Crystal & Space group & System & measured & Method & Remark & Result \\
\hline
AlLi$_{5}$O$_{4}$ & Pmmn & (010) surface, 12.8 Å thick film & - & PBE0@PBE & - & electron affinity 1.12 eV \\
MgSr & Pm$\bar{3}$m & (110) surface, 11.8 Å thick film & - & DFT (PBE) & - & density of states within about 0.2 eV of the Fermi level 1.031 states/eV per atom \\
HfSTe & P3m1 & free-standing 2D crystal, 4 monolayers & - & DFT-LDA & - & work function 4.97 eV \\
AsIn$_{2}$Sb & P3m1 & (11$\bar{2}$0) surface, 8.9 Å thick film & InAs0.50Sb0.50 (alloy, zinc blende, F-43m): band gap = 0.11 eV (film, 5 K, magneto-infrared transmission) & HSE06 hybrid DFT & - & calculated band gap 1.57 eV \\
Si2CGe & P3m1 & (11-20) surface, 8.5 Å film & - & r2SCAN meta-GGA & - & work function 4.47 eV \\
Ag$_{3}$LiO$_{2}$ & R$\bar{3}$m & - & - & MACE-MPA-0 (machine-learned potential) & - & bulk modulus 60 GPa \\
AgNi & P$\bar{6}$m2 & - & - & PET-OMat-S (machine-learned potential) & - & energy of formation 0.28 eV/atom \\
Li$_{2}$NbO$_{6}$Ta & R$\bar{3}$ & - & - & MACE-MPA-0+D3(BJ) (machine-learned potential) & - & elastic constant C44 106.7 GPa; Poisson's ratio (Hill average) 0.231; longitudinal speed of sound in a polycrystal 6.827 km/s; transverse speed of sound in a polycrystal 4.040 km/s; elastic Debye temperature 603.2 K \\
Hf$_{3}$N$_{4}$Nb & Pm$\bar{3}$m & neutral nitrogen-site vacancy (next to 6 Hf), 32-atom simulation cell, with respect to the elemental phases & - & DFT (PBE) & - & defect formation energy 3.12 eV \\
S$_{2}$W & P6$_{3}$/mmc & bismuth on the sulfur site, substitution level 1/16 & - & DFT (PBEsol) & doubtful: it includes the strain energy of another functional's geometry & substitution energy 3.19 eV \\
rhombohedral Sb2Te3 & R-3m & As substituting for Te (6-fold site), 1 in 21 & - & PBE+D3(BJ) & - & lattice constant a 4.245 Å; lattice constant c 30.00 Å; mean distance from the doped site to its 6 nearest neighbours 2.958 Å; change in volume per atom -1.835 % \\
K$_{2}$O$_{4}$W & P$\bar{1}$ & molybdenum on the tungsten site, substitution level 1/4 & - & HSE06@PBE & - & calculated widest gap near the Fermi level 6.236 eV; calculated gap between filled and empty levels 6.236 eV \\